Simulation summary

[r²SCAN+rVV10] TlICl in I4/mmm: D_calc = 4.78 g cm⁻³, E_coh per atom = 2.41 eV atom⁻¹
[r2SCAN] RbTeO3 in Fm-3m: heat of formation = -1.27 eV atom⁻¹
[r²SCAN+rVV10] Zr2BN in Cmcm: magnetization M = 0.00 μB/atom
[r2SCAN] arsenopyrite-type FeAsSe: heat of formation = -0.20 eV atom⁻¹
[r2SCAN] BiRuTe in P2_1/c: magnetization M = 0.00 μB/atom
[HSE06] CsNiI3 in P63/mmc: calculated band-gap energy = 2.60 eV [observed: optical gap 1.47 eV (powder, diffuse reflectance)]
[anisotropic Eliashberg theory in PBEsol] NbC in P6_3/mmc: anisotropic Eliashberg Tc = 1.5 K [observed: NbC (cubic, Fm-3m): superconducting temperature 12 K (high density pressed powder, heated to 2600 C)]
[r2SCAN] Rb2CaHfO4 in P2/c: magnetization M = 0.00 μB/atom